Simulation summary

1. V2O3(OH)3 (P-1): r²SCAN+U cell volume per atom 10.0 A^3/atom
2. MgO (P63mc): r²SCAN cell volume per atom 11.9 A^3/atom [measured: MgO (Fm-3m): volume 9.34 Å³/atom (296 K, diffraction)]
3. triclinic CoFe(PO4)2 (P1, #1): r²SCAN+U cell volume per atom 11.8 A^3/atom
4. monoclinic Tl2Ni(SeO3)2 (C2/m, #12): r²SCAN+U+rVV10 cell volume per atom 17.2 A^3/atom
5. rhombohedral Zr2Nb3Fe (R-3m, #166): r²SCAN cell volume per atom 18.9 A^3/atom
6. rhombohedral Ba3Mg7Al2 (R-3m, #166): r²SCAN cell volume per atom 30.0 A^3/atom
7. tetragonal RbLaCu2F8 (I422, #97): r²SCAN cell volume per atom 15.5 A^3/atom
8. monoclinic Mg2NiSn2 (C2/m, #12): r²SCAN cell volume per atom 20.6 A^3/atom
9. Tl5CoCl8 (I-4m2): r²SCAN+U+rVV10 cell volume per atom 33.9 A^3/atom
10. orthorhombic Nb12Rh3Ir (Pmmm, #47): r²SCAN cell volume per atom 17.1 A^3/atom
11. Ru2MnSb (Fm-3m): r²SCAN cell volume per atom 15.0 A^3/atom
12. rhombohedral SrMgPdCu (R3m, #160): r²SCAN cell volume per atom 23.2 A^3/atom
13. monoclinic Sr3PtAu3 (C2/m, #12): r²SCAN cell volume per atom 27.5 A^3/atom
14. K2PbCu(NO2)6 (Fmmm): r²SCAN+U cell volume per atom 13.7 A^3/atom [measured: K2PbCu(NO2)6 (Fm-3): volume 13.81 Å³/atom (diffraction)]
15. monoclinic Ag4OF3 (C2/m, #12): r²SCAN cell volume per atom 14.0 A^3/atom
16. ScWMn4 (F-43m): r²SCAN cell volume per atom 14.8 A^3/atom
17. La3CoGe2 (Pnma): r²SCAN cell volume per atom 26.2 A^3/atom
18. Li4ZnReO6 (C2): r²SCAN cell volume per atom 9.0 A^3/atom
19. orthorhombic W5Mn (Cmmm, #65): r²SCAN cell volume per atom 15.4 A^3/atom
20. orthorhombic CuPdF4 (Pnc2, #30): r²SCAN+U cell volume per atom 12.5 A^3/atom
21. ZrCoRuSi2 (I-4m2): r²SCAN cell volume per atom 14.4 A^3/atom
22. VRuIr6 (P4/mmm): r²SCAN cell volume per atom 13.9 A^3/atom
23. hexagonal Hf6RuBi2 (P-62m, #189): r²SCAN cell volume per atom 21.8 A^3/atom
24. trigonal ScMgAu2Zn2 (P-3m1, #164): r²SCAN cell volume per atom 17.5 A^3/atom